Simulation summary

Crystal; Space group; Theory; Cell volume per atom [Å3/atom]; observed
TaWSe4; #187; rev-vdW-DF2; 21.3; -
CaCuAs; #62; r2SCAN meta-GGA; 19.1; -
InSbTe3; #160; HSEsol; 31.2; -
Sc2N; #166; DFT (PBEsol); 15.6; -
Ga4GeSb2Se; #121; r2SCAN+rVV10; 26.0; -
Na3FeO3; #14; r2SCAN meta-GGA; 13.4; volume = 13.73 Å³/atom (diffraction)
LiCuGa2Te4; #82; r2SCAN+rVV10; 28.1; -
nickel selenate; #63; r2SCAN meta-GGA; 11.6; volume = 11.58 Å³/atom (diffraction)
NOF; P212121; optB86b-vdW; 14.5; -
Cu2ZnSiSe2S2; #7; HSE06 hybrid DFT; 19.9; -
cubic tantalum carbide; -; r2SCAN meta-GGA; 11.1; volume = 11.04 Å³/atom (diffraction)
aluminum arsenate; #82; r2SCAN meta-GGA; 16.3; AlAsO4 (P3121): volume = 13.61 Å³/atom (173 K, diffraction)
Sn7GeO16; Immm; r2SCAN meta-GGA; 11.7; -
NiGeSb; P21/c; r2SCAN+rVV10; 17.8; -
ScHfSn; #129; r2SCAN meta-GGA; 23.3; -
Zn4SeS3; R3m; HSE06 hybrid DFT; 20.7; -
Ca3Bi2O; #55; r2SCAN meta-GGA; 26.9; -
Ni2ZnSi2; #164; r2SCAN meta-GGA; 12.5; -
Y2Zr2N3; #166; r2SCAN meta-GGA; 15.3; -
Mn3FeSi4; R3; r2SCAN meta-GGA; 11.6; -
Zr2InC MAX phase; -; r2SCAN meta-GGA; 18.4; -
PdPtTe; #129; r2SCAN+rVV10; 18.7; -
Sr2Ga6O11; Pnnm; r2SCAN meta-GGA; 12.8; -
TiPd2; #139; r2SCAN meta-GGA; 15.2; -